We ran PBEsol on a (001) slab of rock-salt LuS (13.3 Å slab) and found that its work function φ is 2.53 eV.
When a Sb_i^{0} center in BiSb3Se6 in Cm, monoclinic (30-atom supercell, elemental reference states) is calculated with PBE+D3(BJ), the formation enthalpy is 2.12 eV.
When In substituting for Ti in TiMoS2Te2 in P3m1 (1 in 4) is calculated with rev-vdW-DF2, the average DOS within approximately ±0.4 eV of the Fermi level is 0.369 states/eV per atom.
When Au substituting for Co in CoNi in P-6m2 (1 in 18) is calculated with r2SCAN (remark: doubtful: it includes the strain energy of another functional's geometry), the substitutional energy is 1.03 eV.
We ran LDA on a V_O^{0} center (site 2 of 3) in thortveitite-type In2Si2O7 (33-atom supercell, elemental reference states) (remark: doubtful: it includes the strain energy of another functional's geometry) and found that its formation enthalpy is 5.89 eV.
We ran PBEsol on LiAsSe2 in C2/m, monoclinic (remark: without LO-TO splitting) and found that its ω_max(Γ) is 263 cm⁻¹.
When a Cu_i^{0} center in rhombohedral Sb2Se3 (35-atom cell, Sb-rich growth conditions) is calculated with PBE+D3(BJ) (remark: doubtful), the formation enthalpy is 1.04 eV.
We ran PBE on a (110) slab of ordered Ba0.5Ca0.5Si2 in C2221, orthorhombic (6.5 Å slab) (remark: doubtful) and found that its average DOS within approximately ±0.2 eV of the Fermi level is 0.383 states/eV per atom.
We ran PBE on a S_N center (4-fold site) in AlBN2 in Pm, monoclinic (1/16 substitution) (remark: doubtful) and found that its net spin magnetisation per cell is 0.407 μ_B and its largest on-site spin moment is 0.005 μ_B.
We ran PBE on Pb5S4Te in R-3m and found that its V/N is 28.6 Å^3/atom.
We ran PBEsol on a 2D slab of TaSnSe4 and found that its lattice parameter along the a axis is 3.604 Å, its cell length b is 6.733 Å, its nearest-neighbor distance averaged over all atoms is 2.608 Å, its thickness excluding van der Waals radii is 3.123 Å and its average distance between Se and its 3 nearest neighbours is 2.667 Å.
We ran PBE on stishovite (SiO2) in P42/mnm and found that its V/N is 8.1 Å^3/atom. Experiment gives it a volume of 7.77 Å³/atom (diffraction).